First-principles data

Calculations on Bi₄ZnMgSe₈ (R3m) with SOGGA yield a calculated direct gap E_g,dir of 0.938 eV. Calculations on γ-silicon nitride (Fd3̄m) with PBEsol yield a calculated direct gap E_g,dir of 3.312 eV. In experiments on it, the band gap is 5.05 eV. With r2SCAN, we obtain for Bi₂Sr₃O₈ (R3̄m) a calculated direct gap E_g,dir of 1.692 eV. Calculations on Ga₂TeSe₂ (P1) with PBEsol yield a calculated direct gap E_g,dir of 1.066 eV. With GLLB-SC, we obtain for hafnium trisulfide (HfS₃) (P2₁/m) (+1.5% uniaxial strain parallel to [100]) a calculated direct gap E_g,dir of 2.060 eV. In experiments on HfS3 (monoclinic ZrSe3-type, P21/m), the smallest direct gap is 2.3 eV (nanostructure, UV-vis-NIR absorption). Calculations on C₅H₁₆N₂O₁₀P₂ (P1̄) (at 1 gigapascals) with HSE06+D3(BJ) yield a calculated direct gap E_g,dir of 5.726 eV. With HSE06, we obtain for NiRh₂Cs₂S₄ (Cmme) ((001) plane strained biaxially by -2.4%, remaining dimensions unchanged) a calculated direct gap E_g,dir of 0.668 eV. Calculations on Cd2MgSe3 (Immm) with M08-SO yield a calculated direct gap E_g,dir of 2.997 eV. With HSE06, we obtain for Bi₂Ca₂Sr₂Se (I4/mmm) (at 4 gigapascals) a calculated direct gap E_g,dir of 1.199 eV and a median energy of optical transitions of 3.312 eV. With SCAN, we obtain for VCsCl₆ (F4̄3m) a calculated direct gap E_g,dir of 1.148 eV. With HSE06+D3, we obtain for C11H17NO3 (P1) a calculated direct gap E_g,dir of 5.889 eV. With HSE06, we obtain for Pb3MgS4 (P4/mmm) a calculated direct gap E_g,dir of 0.823 eV and a hole conductivity effective mass (directional harmonic mean) of 0.144 m_0.